Calculated properties

With SCAN, we obtain for orthorhombic LaMnSi2 [Cmcm] a net magnetic moment of 0.51 μB per atom. In experiments on it, the saturation moment per atom is 0.45 μB (powder, 4.2 K, magnetisation extrapolated to infinite field). With DFT (PBEsol), we obtain for orthorhombic HVO2 [Cmcm] a net magnetic moment of 0.50 μB per atom. With DFT (r2SCAN), we obtain for tetragonal Mn2AuSi [P4/mmm] a net magnetic moment of 0.00 μB per atom. With DFT (r2SCAN), we obtain for SrFeInF7 [C2/c] a net magnetic moment of 0.40 μB per atom. Calculations on orthorhombic Cs3Ti2CrF12 [Amm2] with HSEsol yield a net magnetic moment of 0.28 μB per atom. With DFT (PBEsol), we obtain for trigonal Co2Pd [P-3m1] a net magnetic moment of 1.24 μB per atom. Calculations on monoclinic MnZnAl4Te8 [C2] (+1% biaxial strain in the (001) plane) with PW91 yield a net magnetic moment of 0.36 μB per atom. With rSCAN, we obtain for orthorhombic CrSBr (chromium thiobromide) [Pmmn] (+1.6% uniaxial strain along [001], other dimensions held) a net magnetic moment of 1.00 μB per atom. Experimentally, unstrained CrSBr (orthorhombic layered van der Waals, Pmmn) has a saturation moment per atom of 0.9167 μB (single crystal, in a saturating field, magnetization).